formula, symmetry, case, functional, theoretical band gap [eV], lab value
InI (indium(I) iodide), Cmcm, at 2 GPa, PBE0, 1.53, -
LiTaF6 (lithium hexafluorotantalate), R-3, -, DFT (r2SCAN), 6.92, -
AlBP2, R3m, -, WC, 0.36, -
ZnAl2O4 spinel, Fd-3m, +1.6% uniaxial strain along [001], GLLB-SC, 6.68, -
beta-potassium bismuth sulfide, -, in the unit cell of TlBiS2, DFT (r2SCAN), 1.79, "KBiS2 (R-3m): optical gap = 1.55 eV (at room temperature, by diffuse reflectance, on a powder)"
indium gallium phosphide (InGaP2), P3m1, +1.2% uniaxial strain parallel to [0001], GW (G0W0 from PBE), 1.35, "unstrained Ga0.5In0.5P (alloy, F-43m): band gap = 1.9 eV (298 K, direct, random alloy (disordered Ga/In))"
rock-salt CaS, Fm-3m, at 3 GPa, hybrid DFT (HSE06), 3.42, "CaS (NaCl type, Fm-3m) at ambient pressure: band gap = 4.43 eV (single crystal, 2 K, indirect, X conduction band to Gamma valence band)"
strontium gallium tin hydride (SrGaSnH), P3m1, in the unit cell of BaGaSnH, HSE06@PBE, 0.81, -
Al3PSb2, I-4m2, -, GW (G0W0 from PBEsol), 1.45, -
L12 InSc3, -, -, DFT-PBEsol, 0.00, -
B1 magnesium oxide, -, at 9 GPa, GW (G0W0 from PBE), 7.80, MgO (Fm-3m) at ambient pressure: band gap = 7.77 eV
rock salt silver chloride, -, -, DFT (LDA), 0.64, band gap = 3.0 eV